| Crystal | Space group | Case | Method | Remark | Result | expt. |
|---|---|---|---|---|---|---|
| diniobium carbide | Fd-3m | - | RPBE | doubtful: it includes the strain energy of another functional's geometry | formation energy -0.47 eV/atom | Nb2C (phase not stated): formation enthalpy = -190 kJ/mol (298 K) |
| Hf3W3Al2C4 | P3m1 | - | PET-OMat-S (machine-learned potential) | - | volume 13.6 Å³/atom | - |
| rock-salt VN | Fm-3m | - | LDA | - | formation energy -1.48 eV/atom | formation enthalpy = -217.1 kJ/mol (cubic, 298 K) |
| cubic perovskite potassium zinc fluoride | - | in the KNiF3 lattice | MACE-MPA-0 (machine-learned potential) | - | highest zone-centre vibration of the computed cell 529.2 cm⁻¹ | - |
| InGaAl2Sb4 | P1 | Cm order with 54% unlike pairs | PET-MAD-S 1.6 (machine-learned potential) | - | energy relative to the Cm order with 46% unlike pairs 2.030 meV/atom | - |
| PbBrI | F-43m | at 4 GPa | PBE+D3(BJ) | without LO-TO splitting | highest zone-center phonon 120 cm-1 | - |
| SnSiO4 | C2 | +2.4% biaxial strain parallel to (010), zero out-of-plane strain | mBJ | - | hole mass (harmonic mean over directions) 2.507 m_e | - |
| LaYGa2O6 | P4/mmm | - | PBEsol | - | calculated band gap 2.86 eV | - |
| SnGeBi2Te5 | P1 | - | PET-OMAD-S (machine-learned potential) | - | volume 32.3 Å³/atom | - |
| cadmium sulfide | P63mc | - | CHGNet 0.3.0 (machine-learned potential) | - | volume 26.2 Å³/atom | CdS (F-43m): volume = 24.81 Å³/atom (diffraction) |
| WTiO4 | Cmmm | - | r²SCAN | - | density of states within about 0.2 eV of the Fermi level 0.582 states/eV per atom | - |
| Pt5InP | P4/mmm | (001)-plane biaxial strain: -0.75% | PBEsol | - | calculated band gap 0.00 eV | - |
| Li8SiGeO8 | Amm2 | - | PET-OMAD-S (machine-learned potential) | - | volume 9.2 Å³/atom | - |
| SrSn2Sb2 | P-3m1 | - | HSE06 | - | calculated band gap 0.00 eV | - |
| CrNbS2O10 | P4 | uniaxial strain ∥ [100]: +1% | SevenNet-0 (machine-learned potential) | doubtful: the cells may differ in a second way, such as a distortion that only some of them made, so their differences needn't come from the stated change | volume 12.2 Å³/atom | - |
| CdSnO2 | P4/nmm | - | MACE-MPA-0 (machine-learned potential) | - | formation energy -1.11 eV/atom | - |
| TaW2Co8Ni | Pmm2 | - | r²SCAN | - | magnetic moment 0.24 μB/atom | - |
| InGa3N2As2 | Pm | under an applied pressure of 12 GPa | PBE | - | lattice constant a 5.979 Å; lattice constant b 3.555 Å; lattice constant c 6.213 Å; density 6.311 g/cm³; mean distance to the nearest neighbour 2.065 Å; shortest distance from As to its first shell of neighbours 2.315 Å | - |
| Mg3ZnO4 | Pm-3m | uniaxial strain ∥ [111]: -3% | PBE | - | energy relative to the unstrained cell 8.345 meV/atom; uniaxial stress, positive in tension -8.820 GPa | - |
| BaZrO2 | R3m | - | SevenNet-0 (machine-learned potential) | without LO-TO splitting | highest zone-center phonon 561 cm-1 | - |
| HfZr3Cr2N6 | P-3m1 | in the HfZr3Mo2N6 lattice | PBEsol | doubtful | mean distance to the nearest neighbour 2.212 Å; mean distance from the Cr site to its 6 nearest neighbours 2.132 Å | - |
| Hf6TiC7 | R-3m | - | PBE | - | density 11.67 g/cm³; mean distance to the nearest neighbour 2.298 Å; lattice constant a 3.261 Å; lattice constant c 55.75 Å; mean distance from the Ti site to its 6 nearest neighbours 2.244 Å | - |
| τ-AlMn | - | - | PET-OMat-S (machine-learned potential) | - | bulk modulus 139 GPa | - |
| α-quartz silica | - | (0001)-plane biaxial strain: +1.2% | PBEsol | - | energy relative to the unstrained cell 0.451 meV/atom; mean in-plane stress, positive in tension 0.855 GPa | - |
| CdZnF4 | Cmmm | uniaxial strain ∥ [100]: -2% | PBEsol | - | volume 13.3 Å³/atom | - |
| RbTiSSe | Pmm2 | - | PBE | - | formation energy -1.16 eV/atom | - |
| AlB5N6 | P-6m2 | - | PBE+D3(BJ) | - | volume 9.9 Å³/atom | - |
| LaCu4Ni | Cmmm | - | PBEsol | - | density of states within about 0.2 eV of the Fermi level 0.535 states/eV per atom | - |
| Ta5As4 | I4/m | in the Mo5As4 lattice | AM05 | - | density of states within about 0.2 eV of the Fermi level 0.281 states/eV per atom | - |
| BaVO3 | Pm-3m | - | MACE-MPA-0 (machine-learned potential) | - | shear modulus (Hill average) 69.74 GPa; Young's modulus (Hill average) 183.5 GPa; elastic constant C11 220.0 GPa; elastic constant C12 139.0 GPa; elastic constant C44 100.4 GPa; Poisson's ratio (Hill average) 0.316 | - |
| Al4As3P | P-43m | - | PBEsol | - | formation energy -0.47 eV/atom | - |
| K4PbCS | R3m | - | PBE+D3(BJ) | - | hole mass (harmonic mean over directions) 4.963 m_e | - |